Simulation summary

HSE06 run on ZnLaNS (R3m, rhombohedral) finished: calculated E_gap = 3.0 eV
HSE06 run on PbTeBr6 (R-3) finished: calculated E_gap = 1.9 eV
r2SCAN+rVV10 run on Cs2IBr5 (P21/m, monoclinic) finished: calculated E_gap = 2.2 eV
r2SCAN run on Fe9Ti3Ge4 (Pm-3m, cubic) finished: calculated E_gap = 0.0 eV
HSE06 run on HfCs2Se2S (Cmcm, orthorhombic) finished: calculated E_gap = 2.5 eV
r2SCAN run on Ba2MnZn2As2O2 (I4/mmm) finished: calculated E_gap = 0.0 eV
HSE06 run on Bi2CaIBr3 (P21/m, monoclinic) finished: calculated E_gap = 1.7 eV
r2SCAN+rVV10 run on Li2HfTeO6 (R3) finished: calculated E_gap = 3.9 eV [experiment: band gap 3.98 eV (powder)]